First-principles data

## AuIn2 (Fm-3m), (111) surface, 7.5 Å film
PBEsol results
mean distance to the nearest neighbour: 2.827 Å
distance between the film's outermost nuclei: 5.654 Å
shortest distance between two atoms: 2.824 Å

## InGa2AlSb3As (Cm)
SevenNet-l3i5 (machine-learned potential) results
energy of formation: -0.17 eV/atom

## tolbachite (CuCl<sub>2</sub>)
PBE+D3(BJ) results
remark: doubtful: a missing or small moment may come from starting with too little spin, or none
volume: 21.0 Å³/atom
experimental value: volume = 21.92 Å³/atom (diffraction)

## In<sub>2</sub>GaAl<sub>3</sub>P<sub>6</sub> (P31m, trigonal)
PBE results
remark: doubtful
mean electron mass: 0.35 m_e

## LuNaSSe (I4<sub>1</sub>md, tetragonal), neutral S vacancy defect, 32-atom supercell
r2SCAN results
mean outward shift of the defect site's first shell of neighbours: -0.030 Å
largest shift of a host atom: 0.201 Å

## ordered CdS<sub>0.5</sub>Se<sub>0.5</sub>(11-20) (R3m, rhombohedral), 4.2 Å thick layer
HSE06@PBE results
ionization energy: 6.41 eV

## Ca<sub>4</sub>PSbO (I4mm, tetragonal)
PBEsol results
lattice constant a: 4.521 Å
lattice constant c: 15.88 Å
density: 3.367 g/cm³
mean distance to the nearest neighbour: 2.564 Å
mean distance from P to its 9 nearest neighbours: 3.099 Å

## ordered In<sub>0.5</sub>Ga<sub>0.5</sub>Te(11-20) (R-3m, rhombohedral), 4.2 Å thick layer
PBEsol results
mean distance to the nearest neighbour: 2.789 Å
distance between the film's outermost nuclei: 2.628 Å
shortest distance between two atoms: 2.666 Å

## Cd<sub>2</sub>HfTiO<sub>6</sub> (R3, rhombohedral)
SevenNet-l3i5 (machine-learned potential) results
elastic Debye temperature: 424.5 K

## TiTaSi<sub>2</sub> (Immm, orthorhombic), Ti-site Nb, site fraction 1/8
MACE-MPA-0 (machine-learned potential) results
substitution energy: 0.44 eV

## Na<sub>2</sub>TeO<sub>3</sub>(100) (Pma2, orthorhombic), 15.9 Å thick layer
PBE results
ionization energy: 4.16 eV

## Sc<sub>3</sub>InAlN<sub>5</sub>(010) (Imm2, orthorhombic), 6.7 Å thick layer
vdW-DF results
remark: doubtful: it includes the strain energy of another functional's geometry
surface energy: 1.04 J/m2